{"formula": "D019 Fe3Sn", "sg": "P63/mmc", "case": "-0.5% uniaxial strain along [1-100]", "xc": "BLYP", "density of states within about 0.2 eV of the Fermi level [states/eV per atom]": 0.620, "spin polarisation near the Fermi level [%]": -8.59, "largest spin moment on one atom [μB]": 2.378, "observed": "unstrained Fe3Sn (D0_19, P63/mmc): ordered moment = 2.27 μB (for Fe, 77 K)"}
{"formula": "Cu2SnTe3", "sg": "Imm2", "case": "-1.6% biaxial strain in the (001) plane", "xc": "r²SCAN", "density of states within about 0.2 eV of the Fermi level [states/eV per atom]": 0.091, "energy relative to the unstrained cell [meV/atom]": 3.026, "mean in-plane stress, positive in tension [GPa]": -1.077}
{"formula": "WMoPt2", "sg": "I4/mmm", "case": "on the lattice of WMoRh2", "xc": "PBEsol", "density of states within about 0.2 eV of the Fermi level [states/eV per atom]": 0.904, "mean Fermi velocity [10⁵ m/s]": 3.773, "Drude plasma energy (mean over directions) [eV]": 5.288, "Drude plasma energy (in the basal plane) [eV]": 5.134, "Drude plasma energy (along c) [eV]": 5.583, "resistivity times mean free path, ρλ (mean over directions) [10⁻¹⁶ Ω m²]": 8.463}
{"formula": "YPd2Al", "sg": "P63/mmc", "case": "+2.25% shear strain between [11-20] and [1-100]", "xc": "vdW-DF-cx", "density of states within about 0.2 eV of the Fermi level [states/eV per atom]": 0.548, "energy relative to the unstrained cell [meV/atom]": 1.118, "shear stress [GPa]": 0.878}
{"formula": "orthorhombic TiCu", "sg": "Pmma", "xc": "HSE06", "remark": "doubtful: it relaxed to a cell whose proportions differ from the given one's by over 8%", "density of states within about 0.2 eV of the Fermi level [states/eV per atom]": 0.564, "spin polarisation near the Fermi level [%]": -18.85, "largest spin moment on one atom [μB]": 0.921}
{"formula": "tetragonal ZrTaFe₂", "sg": "P4/mmm", "case": "on the lattice of ZrTaRu2", "xc": "HISS", "density of states within about 0.2 eV of the Fermi level [states/eV per atom]": 0.493, "spin polarisation near the Fermi level [%]": -23.42, "largest spin moment on one atom [μB]": 3.011}
{"formula": "indium(II) telluride-II", "case": "+3% shear strain between [001] and [110]", "xc": "WC", "density of states within about 0.2 eV of the Fermi level [states/eV per atom]": 0.487, "mean Fermi velocity [10⁵ m/s]": 9.585}
{"formula": "BaIn2AgZn", "sg": "I4mm", "xc": "r²SCAN+D3(BJ)+SOC", "density of states within about 0.2 eV of the Fermi level [states/eV per atom]": 0.487}
{"formula": "tetragonal CrAu₂Pd", "sg": "P4/mmm", "xc": "HSE06", "density of states within about 0.2 eV of the Fermi level [states/eV per atom]": 0.308, "spin polarisation near the Fermi level [%]": 52.27, "shear modulus (Hill average) [GPa]": 48.40, "Young's modulus (Hill average) [GPa]": 129.7, "elastic constant C11 [GPa]": 174.9, "elastic constant C12 [GPa]": 103.1}
{"formula": "Ti2TaNbGe2", "sg": "P-4m2", "xc": "rev-vdW-DF2", "density of states within about 0.2 eV of the Fermi level [states/eV per atom]": 0.613}
{"formula": "ZrCuIn", "sg": "P63mc", "case": "on the lattice of ZrAuIn", "xc": "HSE06", "density of states within about 0.2 eV of the Fermi level [states/eV per atom]": 0.220}
{"formula": "hexagonal Mn₃Ge", "case": "+2.4% biaxial strain in the (0001) plane, other dimensions held", "xc": "r²SCAN", "density of states within about 0.2 eV of the Fermi level [states/eV per atom]": 0.756, "spin polarisation near the Fermi level [%]": -41.74, "largest spin moment on one atom [μB]": 3.738, "energy relative to the unstrained cell [meV/atom]": 6.484, "mean in-plane stress, positive in tension [GPa]": 2.911, "observed": "unstrained Mn3Ge (hexagonal, breathing kagome, P63/mmc): ordered moment = 2.2 μB (for Mn, 10 K, polarized neutron diffraction)"}